1. La2RuIr3 (P-3m1, trigonal): r2SCAN+rVV10 bulk modulus 184 GPa
2. TiVO3 (R3c): r2SCAN+U bulk modulus 195 GPa
3. Ti7In2Ga2B8 (P-6m2): r2SCAN meta-GGA bulk modulus 162 GPa
4. KAg3Mg4P4O16 (P6_3, hexagonal): r2SCAN meta-GGA bulk modulus 60 GPa
5. ordered Hf1.5Zr1.5Ni (Amm2, orthorhombic): r2SCAN meta-GGA bulk modulus 115 GPa
6. yttrium nickelate (YNiO3) (P2_1/c, monoclinic): r2SCAN+U bulk modulus 191 GPa
7. Be2GeTe4 (P-42c, tetragonal): r2SCAN+rVV10 bulk modulus 45 GPa
8. NiPd2Si3 (Pnma): r2SCAN meta-GGA bulk modulus 170 GPa
9. PtSnSe (Pca21): r2SCAN+rVV10 bulk modulus 123 GPa
10. Sb2SiO5 (C2/c, monoclinic): r2SCAN meta-GGA bulk modulus 64 GPa
11. Na2SrMg(PO4)2 (C2/c): r2SCAN meta-GGA bulk modulus 90 GPa
12. MnTi3N4 (P4/mmm, tetragonal): r2SCAN meta-GGA bulk modulus 262 GPa
13. PbGa2S4 (Fddd, orthorhombic): r2SCAN+rVV10 bulk modulus 49 GPa [measured: bulk modulus = 47.3 GPa (high-pressure synchrotron powder XRD)]
14. La2Zr4Ti2N9 (C2/m, monoclinic): r2SCAN meta-GGA bulk modulus 187 GPa
15. La4Si2PO8Cl (P2_1/m, monoclinic): r2SCAN+rVV10 bulk modulus 89 GPa
16. LaAl3Te6 (P4/ncc, tetragonal): r2SCAN+rVV10 bulk modulus 27 GPa
17. nickel monoboride (NiB) (Cmcm, orthorhombic): r2SCAN meta-GGA bulk modulus 278 GPa
18. CoSn2Ge (Cmce, orthorhombic): r2SCAN meta-GGA bulk modulus 74 GPa
19. Ti2CuAu (P4/nmm): r2SCAN meta-GGA bulk modulus 149 GPa
20. CuSe2 (Pa-3): r2SCAN meta-GGA bulk modulus 72 GPa
21. ordered MgTe0.25Se0.75 (R-3m, rhombohedral): r2SCAN+rVV10 bulk modulus 63 GPa
22. ZnNiP2S6 (C2, monoclinic): r2SCAN+rVV10 bulk modulus 38 GPa
23. MnNi3Si8 (Pm-3m, cubic): r2SCAN meta-GGA bulk modulus 158 GPa
24. Zr2GeO6 (I41/a): r2SCAN meta-GGA bulk modulus 220 GPa
25. Ba2CeThO6 (P2_1/c, monoclinic): r2SCAN meta-GGA bulk modulus 118 GPa
26. TaS5 (P2_1/m, monoclinic): r2SCAN+D4 bulk modulus 31 GPa
27. CdAl (P-3m1, trigonal): r2SCAN+rVV10 bulk modulus 67 GPa
28. LiMgNi2Al3 (I4mm, tetragonal): r2SCAN meta-GGA bulk modulus 64 GPa
29. Tb6ThSe8 (C2/m, monoclinic): r2SCAN meta-GGA bulk modulus 78 GPa
30. NaB3As (P-3m1, trigonal): r2SCAN meta-GGA bulk modulus 56 GPa
31. indium antimony telluride (In3SbTe2) (P-3m1, trigonal): r2SCAN meta-GGA bulk modulus 50 GPa
32. Cu6AuGa3Al4O14 (R3, rhombohedral): r2SCAN meta-GGA bulk modulus 182 GPa